compound & symmetry & system & functional & result & experiment \\
\hline
Ir$_4$CoAl$_5$ & P4/mmm & -1.2% isotropic strain within the (001) plane & r2SCAN & length of lattice vector a 2.934 angstrom; unit-cell edge length c 15.02 angstrom; density 12.37 g cm⁻³; mean nearest-neighbour distance 2.542 angstrom; shortest bond length from Ir to its first coordination sphere 2.565 angstrom; first-shell Ir bond distance (max.) 3.058 angstrom & - \\
Tl$_2$TaSCl$_5$ & I4mm & - & HSE06 & length of lattice vector a 6.928 angstrom; unit-cell edge length c 10.76 angstrom; density 5.140 g cm⁻³; mean nearest-neighbour distance 2.611 angstrom & - \\
Rh$_4$Ni$_3$ & Cm & at 2.5 GPa & r2SCAN & length of lattice vector a 8.285 angstrom; b lattice parameter 3.663 angstrom; unit-cell edge length c 5.810 angstrom; density 11.18 g cm⁻³; mean nearest-neighbour distance 2.552 angstrom; shortest bond length from Ni to its first coordination sphere 2.528 angstrom & - \\
In$_6$S$_7$ & P2$_1$/m & +0.8% axial strain in the [010] direction & r2SCAN & length of lattice vector a 9.158 angstrom; b lattice parameter 3.940 angstrom; unit-cell edge length c 17.32 angstrom; density 4.963 g cm⁻³; mean nearest-neighbour distance 2.604 angstrom; shortest bond length from In to its first coordination sphere 2.526 angstrom & In6S7 (P21/m): a = 9.088 Å (on the paper's own axes) \\
3R β-CuCNS & - & +0.8% axial strain in the [11-20] direction & HSE06 & length of lattice vector a 3.895 angstrom; unit-cell edge length c 16.42 angstrom; density 2.797 g cm⁻³; mean nearest-neighbour distance 1.477 angstrom; shortest bond length from S to its first coordination sphere 1.656 angstrom; first-shell S bond distance (max.) 1.656 angstrom & unstrained CuCNS (β, 3R, R3m): a = 3.856, c = 16.453 Å (single crystal, X-ray diffraction); unstrained CuCNS (phase not stated): density = 2.85 g/cm³ (288 to 298 K) \\
Ge$_3$C$_2$ & I-4m2 & - & r2SCAN+rVV10 & length of lattice vector a 2.915 angstrom; unit-cell edge length c 35.60 angstrom; density 5.310 g cm⁻³; mean nearest-neighbour distance 1.991 angstrom; shortest bond length from C to its first coordination sphere 1.691 angstrom; first-shell C bond distance (max.) 1.931 angstrom & - \\
Ba2CdN2 & I4/mmm & +0.5% uniaxial strain along [110] & r2SCAN & length of lattice vector a 4.190 angstrom; unit-cell edge length c 13.78 angstrom; density 5.700 g cm⁻³; mean nearest-neighbour distance 2.276 angstrom; shortest bond length from Ba to its first coordination sphere 2.605 angstrom; first-shell Ba bond distance (max.) 2.605 angstrom & - \\
In$_7$GaSe$_5$S$_3$ & P3m1 & at 4.5 GPa & HSE06+D3 & length of lattice vector a 3.819 angstrom; unit-cell edge length c 31.60 angstrom; density 5.677 g cm⁻³; mean nearest-neighbour distance 2.531 angstrom; shortest bond length from Se to its first coordination sphere 2.576 angstrom; first-shell Se bond distance (max.) 2.579 angstrom & - \\
C$_{20}$H$_{14}$N$_2$S$_6$ & P2$_1$/c & at 3 GPa & r2SCAN+D3(BJ) & length of lattice vector a 11.75 angstrom; b lattice parameter 4.339 angstrom; unit-cell edge length c 17.37 angstrom; density 1.854 g cm⁻³; mean nearest-neighbour distance 1.235 angstrom; shortest bond length from H to its first coordination sphere 1.079 angstrom & C20H14N2S6 (P21/c): a = 11.984, b = 4.793, c = 18.29 Å (single crystal, 271 K, single-crystal X-ray diffraction, on the paper's own axes) \\
SiCP$_2$ & Pmn2$_1$ & - & r2SCAN & length of lattice vector a 3.236 angstrom; b lattice parameter 5.506 angstrom; unit-cell edge length c 6.658 angstrom; density 2.857 g cm⁻³; mean nearest-neighbour distance 1.896 angstrom & - \\
4H-ZnS & P63mc & - & PBEsol & length of lattice vector a 3.787 angstrom; unit-cell edge length c 12.40 angstrom; density 4.204 g cm⁻³; mean nearest-neighbour distance 2.320 angstrom & a = 3.82, c = 12.48 Å (4H); ZnS (phase not stated): density = 4 g/cm³ (powder, typical pigment grade) \\
SrTi$_3$O$_7$ & P2$_1$/m & -2% axial strain in the [100] direction & r2SCAN & length of lattice vector a 6.511 angstrom; b lattice parameter 3.835 angstrom; unit-cell edge length c 10.78 angstrom; density 4.271 g cm⁻³; mean nearest-neighbour distance 1.904 angstrom; shortest bond length from O to its first coordination sphere 1.767 angstrom & - \\